Calculated properties

cubic germanium monotelluride
functional: DFT (PBE)
volume: 27.1 Å³/atom
measured: volume = 27.27 Å³/atom (diffraction)

CdI2-type tin(IV) selenide
functional: DFT (LDA)
volume: 24.5 Å³/atom
measured: volume = 25.73 Å³/atom (diffraction)

CdO2Zn (space group #156)
functional: revPBE+D3
volume: 14.4 Å³/atom

rutile nickel(II) fluoride
functional: PBE+U
volume: 11.3 Å³/atom
measured: volume = 11.11 Å³/atom (diffraction)

In4P2AsSb (space group Cm)
functional: PET-MAD-S 1.6 (machine-learned potential)
volume: 28.5 Å³/atom

Hf2ZrVSe8 (space group P-3m1), +2% biaxial strain in the (0001) plane
functional: PBE+D3(BJ)
volume: 23.6 Å³/atom

zinc-blende cuprous chloride (space group #216), relaxed from R3m
functional: CHGNet 0.3.0 (machine-learned potential)
volume: 19.7 Å³/atom
measured: volume = 19.90 Å³/atom (diffraction)

Co2PtNiSi4 (space group Pm), -1.5% biaxial strain in the (001) plane
functional: DFT (PBE)
volume: 12.7 Å³/atom

H4MnNi (space group #65)
functional: DFT (PBE)
volume: 6.9 Å³/atom

PbGeO3 (lead metagermanate) (space group #8)
functional: DFT (LDA)
volume: 14.3 Å³/atom
measured: PbGeO3 (R-3): volume = 17.08 Å³/atom (293 K, diffraction)

Ge3Sc2Se3Te3 (space group C2/m), +0.8% uniaxial strain along [001]
functional: PET-OMat-S (machine-learned potential)
volume: 26.4 Å³/atom

GeSb2Te4 (GST124) (space group #160)
functional: rev-vdW-DF2
volume: 31.2 Å³/atom